Simulation summary

* C10H7N3 (P-1, No. 2), -1.2% (010) biaxial strain: PET-MAD-S 1.6+D3(BJ) (machine-learned potential) V/N 10.2 Å³/atom; vs observed: unstrained C10H7N3 (P-1): volume 10.56 Å³/atom (293 K, diffraction)
* Ba4NiAgO8 (barium nickel silver oxide) (Cmmm, No. 65), under uniaxial strain of -2% in the [100] direction: r2SCAN V/N 15.2 Å³/atom
* PbGeSi4N8 (I-4, No. 82): PBEsol V/N 11.0 Å³/atom
* Cu2NiSn intermetallic (R3m, No. 160): HSE06 V/N 13.7 Å³/atom; vs observed: Cu2NiSn (Fm-3m): volume 13.26 Å³/atom (diffraction)